compound & space group & system & method & result & observed \\
\hline
CuNbO3 & C2/m, monoclinic & - & the study of doping limits (r2SCAN, against HSE06's band edges) & p-type pinning energy relative to the VBM 0.46 eV; E_C − E_F at the n-type doping limit 0.80 eV & - \\
zinc-doped GaP with a dopant concentration of 10^18.5 cm⁻³, annealed at 500 °C after growth at 700 °C, an anion share of 0.2 and a hydrogen partial pressure of 10^−2 bar & - & - & VASP (PBEsol with hybrid band edges) & log10 p (cm^-3) 18.22; decimal logarithm of the solubility in atoms per cubic centimetre 18.41; dopant supersaturation 0.0199 eV & - \\
BaAu(111) surface & Cmcm, orthorhombic & - & PBE & WF 2.5 eV & - \\
CuAlTe2 & Pmc2_1, orthorhombic & H interstitial & the study of a defect in HSE06 (on r2SCAN's structures) & donor ionisation energy E_C − E_D calculated with HSE06 1.32 eV; defect acceptor ionization energy E_A − E_V calculated with HSE06 0.38 eV; HSE06 ionization energy of the deepest defect level, measured from the nearer band edge 0.38 eV & - \\
fluorite-type BaBr2 & - & - & an estimate of Eu²⁺'s light (r2SCAN+U ΔSCF and a learned potential's force constants) & estimated ΔE_Stokes(Eu²⁺) 0.10 eV; predicted full width at half maximum of Eu²⁺ emission at 300 K 119 meV & - \\
As2O3 & Pna2_1, orthorhombic & - & r2SCAN & ε_elec from r2SCAN 3.54 & - \\
Tl2AlTeI3 & P-1 & (010) surface & r2SCAN+rVV10 & semilocal electron affinity χ = E_vac − E_C 3.22 eV; ionization potential (semilocal DFT) 5.26 eV & - \\
Mg3HfB4 & P-6m2 & - & r2SCAN & net magnetization 0.0 μB/atom & - \\
BaInGaO4 & Pnma, orthorhombic & - & HSE06 & calculated E_g^dir 3.72 eV & - \\
LaThNi4 & Cmmm, orthorhombic & - & r2SCAN & formation enthalpy -0.3 eV/atom & - \\
Gd2CBr & R-3m, rhombohedral & - & r2SCAN & volume per atom 22 Å^3/atom & - \\
RbKSnO3 & C2/c, monoclinic & - & HSE06 & calculated band-gap energy 3.8 eV & - \\
HgInAsTe & R3m & - & PBE & net magnetization 0.0 μB/atom & - \\
CsInS2 & C2/c, monoclinic & - & r2SCAN+rVV10 & net magnetization 0.0 μB/atom & - \\
Y2MgGa2 & P4/mbm, tetragonal & - & r2SCAN & net magnetization 0.0 μB/atom & - \\
LiCoO2 & Fd-3m & - & HSE06 & calculated E_g^dir 4.36 eV & - \\
PbI2 & Pmmn & - & rev-vdW-DF2 & formation enthalpy -0.6 eV/atom & PbI2 (P-3m1): formation enthalpy = -175.5 kJ/mol (standard enthalpy quoted from a thermochemical table) \\
SiO2 molecular sieve with the ATO structure at 8 bar and 310 K & - & - & PBE-D3(BJ) & framework energy relative to the quartz phase 8.5 kJ/mol per T & - \\
HgPtV2O8 & C2/m & N on O's site & r2SCAN, against HSE06's band edges & donor depth below E_c 3.03 eV; acceptor ionisation energy (E_A − E_V) 1.78 eV; deepest defect level measured from the nearest band edge 1.57 eV & - \\
ThNiSb & Pnma & (101) surface & RPBE & E_ad of C using RPBE 2.09 eV & - \\
TaPt5Si & P4/mmm, tetragonal & - & r2SCAN & volume per atom 16 Å^3/atom & - \\
LaPd2Si(211) surface & Pnma, orthorhombic & - & r2SCAN & WF 3.5 eV & - \\
4H-SiC sample with 10^20.27 aluminum impurity atoms per cubic centimeter, grown at an anion share of 1 and a temperature of 2200 °C & - & - & HSE06 defect energies in mass action & log10 p (cm^-3) 19.33; log10 of the compensating charge concentration in cm⁻³ 17.46; dopant supersaturation -0.0295 eV & - \\
Ta4Si5As3 & P4mm, tetragonal & - & r2SCAN & crystallographic density D_x 9.49 g/cm³; formation energy ΔE_cp relative to the most competing phases 22 meV/atom; cohesive energy 5.82 eV/atom; total DOS at the Fermi energy 0.22 per eV per atom & - \\